Computed values

## Au2GeO3 (Cmc2_1, #36)
DFT (r2SCAN) results
energy of formation: -0.69 eV per atom

## Ba7Ti2Nb4O21 (R-3m)
DFT (r2SCAN) results
energy of formation: -3.27 eV per atom

## tetragonal garnet calcium metagermanate
r²SCANh results
energy of formation: -2.55 eV per atom
measured: CaGeO3 (P-1): formation enthalpy = -1280 kJ/mol, or -2.66 eV/atom (298 K, thermochemical tables)

## Zr7Sc (P-6m2, #187)
DFT (r2SCAN) results
energy of formation: 0.00 eV per atom

## VZrCl6 (P-31c, #163)
r²SCAN+D3 results
energy of formation: -2.01 eV per atom

## WFeLaCaO6 (P1, #1)
r²SCAN+U results
energy of formation: -2.76 eV per atom

## Sc5AsS5 (C2/m, #12)
DFT (r2SCAN) results
energy of formation: -2.10 eV per atom

## Bi2BaO4 (C2/m, #12)
hybrid DFT (HSE06) results
energy of formation: -1.67 eV per atom

## Zn2HgMgS4 (I-42m, #121)
DFT (r2SCAN) results
energy of formation: -0.94 eV per atom

## 3R-ZrCl2 (R3m)
HSE06+D3 results
energy of formation: -1.94 eV per atom
measured: ZrCl2 (phase not stated): formation enthalpy = -502 kJ/mol, or -1.734 eV/atom (298.15 K)

## La2Ge2Se (R-3m)
r²SCAN+D4 results
energy of formation: -1.39 eV per atom

## Li2Se2 (dilithium diselenide) (P-1, #2)
DFT (r2SCAN) results
energy of formation: -1.02 eV per atom

## Ag2Sr (Imma, #74)
DFT (r2SCAN) results
energy of formation: -0.29 eV per atom

## Pb3Y5 (P6_3/mcm, #193)
DFT (r2SCAN) results
energy of formation: -0.75 eV per atom
measured: formation enthalpy = -519 kJ/mol (give or take 0.037, by direct synthesis calorimetry)

## Ti2ZrCaO7 (P-1, #2)
DFT (r2SCAN) results
energy of formation: -3.51 eV per atom
measured: Ti2ZrCaO7 (zirconolite, C2/c): formation enthalpy = -3713.8 kJ/mol (298.15 K, oxide melt solution calorimetry)

## Ag3InP2O8 (C2/m, #12)
r²SCAN+rVV10 results
energy of formation: -1.70 eV per atom

## Mg3SbN (Pm-3m, #221)
DFT (r2SCAN) results
energy of formation: -0.75 eV per atom

## SnNa2S2 (Pbcn, #60)
r²SCAN+rVV10 results
energy of formation: -1.02 eV per atom

## AlLa3S6 (Cmc2_1, #36)
hybrid DFT (HSE06) results
energy of formation: -2.17 eV per atom

## CdAg2 (C2/c, #15)
DFT (r2SCAN) results
energy of formation: -0.06 eV per atom

## AuSrBaSi3 (Fmmm, #69)
DFT (r2SCAN) results
energy of formation: -0.67 eV per atom

## 413 MAX phase Ti4AlN3
DFT (r2SCAN) results
energy of formation: -1.64 eV per atom

## Mg2PtGa (P63/mmc)
DFT (r2SCAN) results
energy of formation: -0.71 eV per atom

## La3Si2 (P4/mbm)
r²SCAN+rVV10 results
energy of formation: -0.71 eV per atom

## Co5Al4Ge (P4/mmm)
DFT-PBEsol results
energy of formation: -0.52 eV per atom

## Ga4Pr3LaO12 (Pm, #6)
DFT (r2SCAN) results
energy of formation: -2.92 eV per atom

## HfCa4N4 (P-1, #2)
HSE06+D3 results
energy of formation: -1.31 eV per atom

## AlFeLa2O6 (R-3, #148)
r²SCAN+U results
energy of formation: -3.26 eV per atom

## Sc2LaO4 (Cmcm, #63)
DFT (r2SCAN) results
energy of formation: -3.60 eV per atom

## InSiS3 (P-31m, #162)
r²SCAN+rVV10 results
energy of formation: -0.73 eV per atom

## Al5Cu5Sc2 (Pmmm, #47)
DFT (r2SCAN) results
energy of formation: -0.40 eV per atom

## Ga2ZnTa (P4/mmm, #123)
DFT (r2SCAN) results
energy of formation: -0.09 eV per atom